DFT results

Compound, Symmetry, measured, Functional, E_f [eV atom⁻¹]
Na₂LiAs, "P6₃/mmc, #194", -, DFT (r2SCAN), -0.65
Cs₃Ta(O₂)₄, "I4̄2m, #121", -, DFT (r2SCAN), -1.57
BaIr₂As₂, "I4/mmm, #139", -, r2SCAN+rVV10, -0.75
alpha-ThCl₄, -, "formation enthalpy -1186.8 kJ/mol (tetragonal, 298 K)", r2SCAN+rVV10, -2.59
CsRbO, "F4̄3m, #216", -, r2SCAN+rVV10, -1.12
TlPbBr₃, "Cmcm, #63", -, r2SCAN+rVV10, -1.02
YbNi₂GeP, "I4mm, #107", -, DFT (r2SCAN), -0.84
HgSiO3, R-3, -, hybrid DFT (HSE06), -1.65
Rb₂WO₂F₄, "Cm, #8", -, DFT (r2SCAN), -2.89
BaTeS3, Pnma, -, DFT (r2SCAN), -1.07
rocksalt ZrN, -, "formation enthalpy -365.3 kJ/mol (298 K, NIST-JANAF thermochemical tables)", DFT (r2SCAN), -1.94
MoCoP, "P4/nmm, #129", -, DFT (PBEsol), -0.63
Sr₂Pt₂Al, "Immm, #71", -, DFT (r2SCAN), -0.94
InPb₂Sn, "P4/mmm, #123", -, DFT (r2SCAN), 0.08
ThPtGe, "F4̄3m, #216", -, DFT (r2SCAN), -0.69
Sr₃As₂O₂Te₄, "C2, #5", -, r2SCAN+rVV10, -1.52
ZnAs2, P21/c, formation enthalpy -73.61 kJ/mol (emf of a molten-salt cell), hybrid DFT (HSE06), -0.23
OsB, P-6m2, -, DFT (r2SCAN), -0.26
BaSmMn₂O₆, "Imm2, #44", -, DFT (r2SCAN), -2.75
GaIBr₄Cl₄, "C2, #5", -, rev-vdW-DF2, -0.50
Rb₄GeSi₂Te₆, "P1, #1", -, DFT (r2SCAN), -0.72
NaHg₂TaF₈, "P3̄1c, #163", -, hybrid DFT (HSE06), -2.59
Th₂RhIrSi₂, "P6̄m2, #187", -, DFT (r2SCAN), -1.05
Li₂Sb, "Cmcm, #63", -, r2SCAN+rVV10, -0.61